C10H10N4O8U [P-1] | DFT-HSE06 | calculated E_g (direct): 4.06 eV | calculated fundamental gap including spin–orbit effects: 3.89 eV | calculated lowest direct bandgap including spin-orbit interaction: 3.90 eV
InCuRhCa2 [Imm2] | DFT-r2SCAN | enthalpy of formation: -0.4 eV per atom
K2Ag2PbF6 [C2/m] | DFT-r2SCAN | Pb 6p electron count per atom (filled states): 0.7 | Pb 6p-band center vs. VBM (occupied states): -3.76 eV | F 2p electron count per atom (filled states): 5.7 | F 2p-band center vs. VBM (occupied states): -3.04 eV
AuAg2Ca [Cmcm] | DFT-r2SCAN | DOS(E_F) (with SOC): 0.32 per eV per atom
Mn2WB [Cmcm] | DFT-r2SCAN | EFG tensor eigenvalue V_zz for B: 0.16 ×10²¹ V/m² | EFG asymmetry parameter η at the B site: 0.35 | absolute value of the nuclear quadrupole coupling constant of boron: 0.161 MHz | maximum boron nuclear quadrupole resonance (NQR) frequency: 0.082 MHz
Ti3O5 [C2/m] | r2SCAN+U | Pugh's ratio B/G: 2.02 | longitudinal acoustic velocity: 7.82 km s⁻¹ | transverse sound velocity: 4.27 km s⁻¹ | Debye sound velocity v_D: 4.76 km s⁻¹ | Debye temp.: 633 K | κ_ph,min: 1.8 W m-1 K-1
NaGdF4 [I41/amd] | DFT-r2SCAN | enthalpy of formation: -3.9 eV per atom; vs experiment: NaGdF4 (alloy, P-6): formation enthalpy = -2306 kJ/mol (298 K, oxide melt solution calorimetry)
diamond-cubic Ge [Fd-3m] | DFT-r2SCAN | Pugh's ratio B/G: 1.29 | longitudinal acoustic velocity: 5.24 km s⁻¹ | transverse sound velocity: 3.23 km s⁻¹ | Debye sound velocity v_D: 3.57 km s⁻¹ | Debye temp.: 374 K | κ_ph,min: 0.81 W m-1 K-1; vs experiment: longitudinal speed of sound = 5.41 km/s, transverse speed of sound = 3.26 km/s, Debye temperature = 373 K (compiled low-temperature limit)
Co3Zr2 [Cmce] | DFT-r2SCAN | bulk resistivity times mean free path along the axis where the product is largest: 35.1 ×10⁻¹⁶ Ω m²
Zn3MgBa [P42/mmc] | DFT-r2SCAN | EFG tensor eigenvalue V_zz for Ba: 2.91 ×10²¹ V/m² | EFG asymmetry parameter η at the Ba site: 0.00 | absolute value of the nuclear quadrupole coupling constant of barium: 16.6 MHz | maximum barium nuclear quadrupole resonance (NQR) frequency: 8.30 MHz | EFG tensor eigenvalue V_zz for Mg: 1.76 ×10²¹ V/m² | EFG asymmetry parameter η at the Mg site: 1
C26H32Cl2N4NiO2 [P-1] | r2SCAN+rVV10 | magnetic moment per atom: 0.0 μB/atom
Ga3AgLa2 [Fmmm] | DFT-r2SCAN | average interband contribution to Im(ε) in the 800–2500 nm range: 29